Au8SF6 (R-3, #148) by r2SCAN+D4 => theoretical direct gap Eg,dir 0.510 eV
monobromosilane (Cmc2_1, #36), at 3 GPa by PBE0 => theoretical direct gap Eg,dir 6.572 eV
YInS3 (Cmc2_1, #36) by DD-r2SCANH => theoretical direct gap Eg,dir 3.415 eV
actinium sesquioxide (P-3m1, #164), at 16 GPa by DD-r2SCANH => theoretical direct gap Eg,dir 6.016 eV
SrCaHf2N4 (P4mm, #99), +1.6% biaxial strain in the (001) plane, other dimensions held by GGA-PBEsol => theoretical direct gap Eg,dir 1.475 eV
Cd2GeSiN4 (I-4, #82) by TASK => theoretical direct gap Eg,dir 2.584 eV
Ga2AlP2As (I-4m2, #119), -1.5% biaxial strain in the (001) plane by HSE => theoretical direct gap Eg,dir 2.368 eV
ordered Sn0.5Si0.5O2 (Cmmm, #65), at 15 GPa by r²SCAN => theoretical direct gap Eg,dir 3.679 eV
ordered Ga0.75Al0.25N (P-43m, #215), -0.8% uniaxial strain along [001] by DD-RSH-CAM => theoretical direct gap Eg,dir 4.084 eV; vs lab value: Ga0.75Al0.25N (alloy, P63mc): band gap 3.95 eV (film, 106 nm, 300 K, spectroscopic ellipsometry)
NbGaF6 (P312), -0.8% biaxial strain in the (0001) plane by rMS-RPBEl => theoretical direct gap Eg,dir 4.066 eV
Li5Cl4F (R-3m, #166) by GGA-PBEsol => theoretical direct gap Eg,dir 5.485 eV
BaNiF6 (R-3m), +2% uniaxial strain along [1-100] by HSE => theoretical direct gap Eg,dir 3.882 eV
ZnGa2SnN4 (I-42m) by HSE => theoretical direct gap Eg,dir 1.906 eV
HfSn2S5Se (Cm, #8), -3% uniaxial strain along [001] by r2SCANh => theoretical direct gap Eg,dir 1.772 eV
Lu2S2Te (Immm) by LC-ωPBE => theoretical direct gap Eg,dir 7.519 eV
ordered Mg0.5Hg0.5Te (P3m1, #156) by r²SCAN => theoretical direct gap Eg,dir 0.550 eV
ZrPtS3Te (P3m1, #156), -1% biaxial strain in the (0001) plane by HSE06+D3(BJ) => theoretical direct gap Eg,dir 0.998 eV, energy relative to the unstrained structure 2.302 meV per atom, average in-plane stress (tensile positive) -1.721 GPa
BaFI (P-6m2, #187) by GGA-PBEsol => theoretical direct gap Eg,dir 3.533 eV
LiCuGa2Se2S2 (C2, #5), -2.4% biaxial strain in the (010) plane by GGA-PBEsol => theoretical direct gap Eg,dir 1.254 eV
Mg5ZnO6 (P-6m2) by HSE => theoretical direct gap Eg,dir 4.599 eV, optical transition energy (median) 12.47 eV
chalcopyrite AgFeSe2 by HISS => theoretical direct gap Eg,dir 2.206 eV, maximum local spin moment 3.884 μB
Rb2PdTe2 (Immm, #71) by r2SCANh => theoretical direct gap Eg,dir 1.999 eV
MgCd4Se5 (I-4m2), on the lattice of MgCd4S5 by r²SCAN => theoretical direct gap Eg,dir 1.696 eV
La4Si3GeO14 (Pm), on the lattice of Y4Si3GeO14 by HSE => theoretical direct gap Eg,dir 6.401 eV